[DFT (PBEsol)] CuPtNi2Al2 in Amm2, -0.8% [001] uniaxial strain: D(E) averaged from about 0.2 eV below to about 0.2 eV above E_F = 0.431 states/eV per atom, strain energy E_s = 0.307 meV atom⁻¹, uniaxial normal stress (compression negative) = -1.129 GPa
[DFT (r2SCAN)] Hf2ZrVN4 in Pmmm, external pressure of 9 GPa: calculated band gap E_g = 0.00 eV
[DFT (r2SCAN)] TaTiNbW4Cr in Cm: calculated band gap E_g = 0.00 eV
[DFT (PBEsol)] AgGaS2 in R-3m, sheared by +2.25% between the [11-20] and [1-100] axes: harmonic mean of the directional hole effective masses = 0.556 m_e, strain energy E_s = 0.953 meV atom⁻¹, shear stress component = 0.727 GPa
[BEEF-vdW] MnPtAl in P6_3/mmc: D(E) averaged from about 0.2 eV below to about 0.2 eV above E_F = 0.577 states/eV per atom, spin polarization near E_F = -34.26 %, shear modulus (VRH average) = 44.88 GPa, polycrystalline Young's modulus (Hill) = 119.0 GPa, C11 = 243.7 GPa, C12 = 124.0 GPa
[DFT (PBEsol)] TaO2 in I4_1/a, sheared by +4.5% between the [110] and [001] axes: frequency of the lowest Γ-point optical mode (negative values denote imaginary frequencies) = 46.07 1/cm
[DFT (r2SCAN)] Ba5Hf4S13 in I4/mmm: formation energy from the elements = -2.18 eV per atom
[TPSS] Ag7Ga2 in P-3m1, +1% [0001] uniaxial strain: D(E) averaged from about 0.2 eV below to about 0.2 eV above E_F = 0.272 states/eV per atom
[PET-OMat-S (machine-learned potential)] ordered In0.5Ga0.5Se in P4/mmm: formation energy from the elements = -0.39 eV per atom
[r²SCAN+D3(BJ)] NbWMoSe6 in Cm, at 2 GPa: D(E) averaged from about 0.2 eV below to about 0.2 eV above E_F = 0.384 states/eV per atom
[OFR2] HfIrNi in Cmcm: volume per atom = 15.4 Å^3/atom
[DFT (r2SCAN)] Ti2W2Cu3 in P3m1: D(E) averaged from about 0.2 eV below to about 0.2 eV above E_F = 0.770 states/eV per atom
[DFT (PBEsol)] LuF3 in Pm-3m, +1.2% uniaxial strain along [001]: calculated band gap E_g = 6.13 eV
[DFT (PBEsol)] HgPb2Sn2Te5 in R3m: formation energy from the elements = -0.26 eV per atom
[DFT (PBEsol)] Ni4In3Sn3 in P2/c: volume per atom = 17.7 Å^3/atom
[rVV10] C30H16N9 in P-1, external pressure of 1 GPa: net magnetic moment μ = 0.00 μ_B/atom
[DFT (PBEsol)] Li6UO6 in R-3m, +3% biaxial strain in the (0001) plane, other dimensions held: ε(0) = 7.6
[rVV10] C16H28CuN2O2 in C2/c, -1.5% biaxial strain in the (100) plane: volume per atom = 8.5 Å^3/atom [experimental value: unstrained C16H28CuN2O2 (C2/c): volume 9.14 Å³/atom (173 K, diffraction)]
[r²SCAN+SOC] NbMoCu2Al4 in C222: formation energy from the elements = -0.18 eV per atom
[HSE12s] ScInSi2O7 in Imma: calculated band gap E_g = 4.96 eV
[DFT (r2SCAN)] Ti3MoCu3 in R3m, external pressure of 1.5 GPa: unit-cell edge length a = 2.769 angstrom, c = 46.01 angstrom, ρ = 7.015 g/cm³, avg. NN distance r_NN = 2.627 angstrom, minimum first-shell coordination distance d_min of Cu = 2.498 angstrom, first-shell Cu bond distance (max.) = 2.769 angstrom
[r²SCAN+D3(BJ)] C2H7N3O2 in P-1: average electron effective mass = 3.22 m_e
[hybrid DFT (HSE06)] Sn2Cr3Te8 in C2/m: calculated band gap E_g = 0.00 eV
[SevenNet-l3i5 (machine-learned potential)] Ba2UMgS6 in Fm-3m: formation energy from the elements = -1.62 eV per atom